Simulation summary

| compound | space group | case | observed | functional | remark | result |
|---|---|---|---|---|---|---|
| NiAs-type iron telluride | - | -1% uniaxial deformation along [0001] | unstrained FeTe (P63/mmc): volume = 17.67 Å³/atom (diffraction) | DFT (PBEsol) | - | volume 17.3 Å³/atom |
| platinum disulfide | P$\bar{3}$m1 | - | - | optB86b-vdW | - | lowest optical phonon at the zone centre (negative if imaginary) 290.3 cm⁻¹ |
| GeSi2O6 | C2 | -2% uniaxial strain along [100] | - | DFT (PBEsol) | - | calculated band gap 4.35 eV |
| ordered Cu$_{2}$Sn$_{0.5}$Si$_{0.5}$O$_{4}$ | P2/m | biaxial ε$_{∥}$ = +3%, (001) plane | - | DFT (PBE) | - | longest distance from Sn to its first shell of neighbours 2.176 Å; strain normal to the (001) plane -2.115 % |
| manganese ditelluride | Fd$\bar{3}$m | - | MnTe2 (pyrite, Pa-3): ordered moment = 5 μB (for Mn) | PBE+rVV10L | - | density of states within about 0.4 eV of the Fermi level 0.534 states/eV per atom; spin polarisation near the Fermi level 6.49 %; largest spin moment on one atom 3.143 μB |
| ordered W$_{0.5}$Mo$_{0.5}$S$_{1.5}$Te$_{0.5}$ | P3m1 | biaxial ε$_{∥}$ = -3%, (0001) plane | - | r2SCAN meta-GGA | - | calculated smallest direct gap 1.125 eV |
| WVSeTe$_{3}$ | P3m1 | biaxially strained by +2.4% in the (0001) plane, cell otherwise fixed | - | rev-vdW-DF2 | - | net moment 0.15 μB/atom |
| In$_{2}$GaSb$_{3}$ | Imm2 | -4.5% strain along [010], no Poisson relaxation | - | PET-MAD-S 1.6 (machine-learned potential) | - | energy relative to the unstrained cell 17.77 meV/atom; uniaxial stress, positive in tension -3.933 GPa |
| TiW | Pm$\bar{3}$m | +1.2% uniaxial deformation along [111] | - | DFT (PBE) | - | density of states within about 0.2 eV of the Fermi level 1.693 states/eV per atom; mean Fermi velocity 4.397 10⁵ m/s; energy relative to the unstrained cell 1.099 meV/atom; uniaxial stress, positive in tension 1.845 GPa |
| BiRuFe$_{2}$O$_{6}$ | R3 | at a pressure of 5 GPa | - | DFT (PBEsol) | not the ground state | volume 10.6 Å³/atom |
| Ti2GeSi3 | C2 | - | - | DFT (PBE) | - | volume 14.7 Å³/atom |
| Pr3Mn4PbO12 | Pm | - | - | PBE+U | - | lattice constant a 5.582 Å; lattice constant b 7.804 Å; lattice constant c 5.613 Å; β of the conventional cell 90.30 ° |